First-principles data

## NiAgSn2 [P-3m1]
phonons alone in PBEsol, at 300 K results
300 K mean free path of conduction electrons: 12.9 nm

## Ca$_{3}$Li$_{2}$Ge$_{2}$Te$_{6}$ [R$\bar{3}$m, rhombohedral]
HSE06 hybrid DFT results
theoretical band gap E$_{g}$: 2.10 eV

## LaNaGeI$_{6}$ [P312, trigonal]
r2SCAN+rVV10 results
cell volume per atom: 40.1 Å³ per atom

## scheelite-type yttrium vanadate
r2SCAN meta-GGA results
net spin moment: 0.00 μ_B/atom

## NiCoMn2O6 [R3]
PBEsol, harmonic results
softest optical mode frequency at q = 0 in GGA-PBEsol (negative if unstable): 180 cm⁻¹
ω$_{max}$(Γ) (PBEsol, no NAC): 627 cm⁻¹
min ω$_{ph}$(q) over cell-doubling q (PBEsol, < 0 if imaginary): 114 cm⁻¹
PBEsol frequency of the most unstable phonon mode (negative, or 0 if no mode is unstable): 0 cm⁻¹
maximum phonon frequency (PBEsol): 639 cm⁻¹
average phonon wavenumber in GGA-PBEsol: 384 cm⁻¹

## CdCuCsS$_{2}$ [P3m1, trigonal]
r2SCAN+rVV10 results
density ρ: 5.07 g/cm3
cohesive energy E$_{c}$: 3.30 eV/atom

## Cd$_{2}$CuCsSe$_{3}$ [Ama2, orthorhombic]
HSE06 hybrid DFT results
theoretical min. direct gap: 0.74 eV

## Li2SrGeS4 [I-42m]
r2SCAN+rVV10 results
density ρ: 3.03 g/cm3
energy above the convex hull of competing phases: -42 meV/atom
cohesive energy E$_{c}$: 4.14 eV/atom
experiment: density = 3.027 g/cm³ (tetragonal, X-ray density)

## Ag$_{3}$PdLi$_{2}$ [P$\bar{3}$m1, trigonal]
r2SCAN meta-GGA results
electron-phonon resistivity at room temperature along the direction of highest conductivity: 2.51 μΩ cm
ratio of the largest to the smallest principal resistivity: 5.99
electrical resistivity due to phonon scattering at 77 K, calculated with Ziman's formula and the r2SCAN functional: 0.60 μΩ cm
r2SCAN phonon-limited TCR at room temperature: 0.365 % per K
electron transport lifetime τ$_{tr}$ at room temperature (Drude model, r2SCAN): 27.6 fs
ħω_p (r²SCAN): 7.14 eV

## RaCaGe [P4/nmm]
r2SCAN+rVV10 results
cell volume per atom: 35.1 Å³ per atom

## delafossite RhCuO$_{2}$, temperature: 300, mass of: O, mass: 32.0
Boltzmann equation in r2SCAN, with O's mass set to 32 results
average lattice thermal conductivity at room temperature (BTE, r2SCAN) with the atomic mass of one element changed: 59.34 W m-1 K-1
phonon thermal conductivity κ$_{ph}$ in the highest-κ direction at room temperature, from the Boltzmann equation with r2SCAN and a modified mass for one element: 60.47 W m-1 K-1
lattice thermal conductivity along the least conductive direction at room temperature (BTE, r2SCAN, one element's atomic mass modified): 57.08 W m-1 K-1
κ$_{lat}$ anisotropy ratio (max/min) at room temperature from the r2SCAN phonon BTE with mass substitution on a single element: 1.06
r2SCAN BTE isotope-pure κ$_{ph}$ at room temperature, averaged over directions, with one element assigned a different mass: 60.41 W m-1 K-1
mean phonon Γ/ω at room temperature (r2SCAN BTE, atomic mass of one species altered): 0.7 %

## BiTeO$_{3}$F [P2$_{1}$, monoclinic]
r2SCAN+rVV10 results
ε$_{s}$: 28.4

## Ru$_{3}$TaB [Pm$\bar{3}$m, cubic]
r2SCAN meta-GGA results
net spin moment: 0.00 μ_B/atom

## TiTeSe [P3m1, trigonal]
r2SCAN meta-GGA results
bandwidth of hyperbolic dispersion: 0.03 eV
chroma √(a*² + b*²): 6
color coordinate L*: 65
colour coordinate a*: -4
CIELAB yellow-blue coordinate b*: 4
minimum plasma frequency over polarization directions: 0.56 eV

## SnNaK [P6$_{3}$/mmc, hexagonal]
r2SCAN+rVV10 results
cell volume per atom: 31.1 Å³ per atom

## Si$_{15}$N$_{19}$ [C2/m, monoclinic]
r2SCAN meta-GGA results
electronic part of the relative permittivity at the r²SCAN level: 4.11

## Cd3AsBr3 [Pm]
DD-RSH-CAM with spin-orbit coupling results
theoretical minimum direct energy gap less the fundamental gap with the dielectric-dependent range-separated hybrid DD-RSH-CAM: 0.00 eV

## Be$_{3}$Ru [P6$_{3}$/mmc, hexagonal]
anisotropic Eliashberg theory in r2SCAN results
anisotropic Eliashberg T$_{c}$ (r2SCAN): 6.2 K

## Sn$_{2}$CsIBr$_{4}$ [I4/mcm, tetragonal]
r2SCAN+rVV10 results
conduction-band effective mass: 0.27 mₑ

## HgK$_{2}$Se$_{2}$ [Pbam, orthorhombic]
r2SCAN+rVV10 results
frequency of the softest optical mode at the Brillouin-zone center: 33 cm⁻¹
ω$_{max}$(Γ) with LO–TO splitting: 268 cm⁻¹

## NbCoO$_{4}$ [I4$_{1}$md, tetragonal]
r2SCAN+U results
cell volume per atom: 10.3 Å³ per atom
experiment: NbCoO4 (C2/m): volume = 11.76 Å³/atom (diffraction)

## Na2Sb(AsF6)F6 [P312]
r2SCAN, for one domain at 0 K results
unsigned longitudinal piezoelectric modulus d in the c direction: 0.0 pC/N

## LiNi3H4 [Pm-3m]
DFT (PBE) results
theoretical band gap E$_{g}$: 0.00 eV

## RbBS$_{8}$ [C2, monoclinic]
r2SCAN meta-GGA results
net spin moment: 0.00 μ_B/atom

## CuZr$_{6}$Te$_{2}$ [P$\bar{6}$2m, hexagonal]
r2SCAN meta-GGA results
density ρ: 7.43 g/cm3
energy above the convex hull of competing phases: -47 meV/atom
cohesive energy E$_{c}$: 5.32 eV/atom
density of states at the Fermi level: 0.47 per eV per atom

## NbTaS$_{4}$ [P$\bar{6}$m2, hexagonal], wavelength: 633, thickness: 10
r2SCAN, from the optical spectrum results
Drude plasma frequency: 3.32 eV

## ScCaO$_{2}$ [I4$_{1}$/amd, tetragonal]
r2SCAN, for the best-conducting or the mean polarisation results
first plasmon energy E$_{p}$ (best-conducting or mean polarisation): 2.67 eV

## Ni$_{4}$GdB$_{4}$ [P4$_{2}$/n, tetragonal]
r2SCAN meta-GGA results
theoretical band gap E$_{g}$: 0.00 eV

## ScSbO4 [I41md]
r2SCAN meta-GGA results
conduction-band effective mass: 0.38 mₑ

## CuCrB [Cmcm, orthorhombic]
r2SCAN, harmonic results
frequency of the lowest-lying optic mode at the Brillouin-zone centre (r²SCAN, imaginary taken as negative): 164 cm⁻¹
highest optical phonon frequency at the Gamma point calculated with r2SCAN without LO/TO splitting: 840 cm⁻¹
lowest phonon frequency at cell-doubling wave vectors from r2SCAN (negative values denote imaginary modes): 87 cm⁻¹
frequency of the most unstable phonon mode from r2SCAN (negative, or 0 if all modes are stable): 0 cm⁻¹
ω$_{max}$ (r2SCAN): 848 cm⁻¹
mean vibrational frequency from the r²SCAN functional: 355 cm⁻¹

## cadmium carbodiimide [R$\bar{3}$m, rhombohedral]
rev-vdW-DF2 results
theoretical band gap E$_{g}$: 2.26 eV

## BaLiKH$_{4}$ [I4mm, tetragonal]
rev-vdW-DF2 results
cell volume per atom: 15.6 Å³ per atom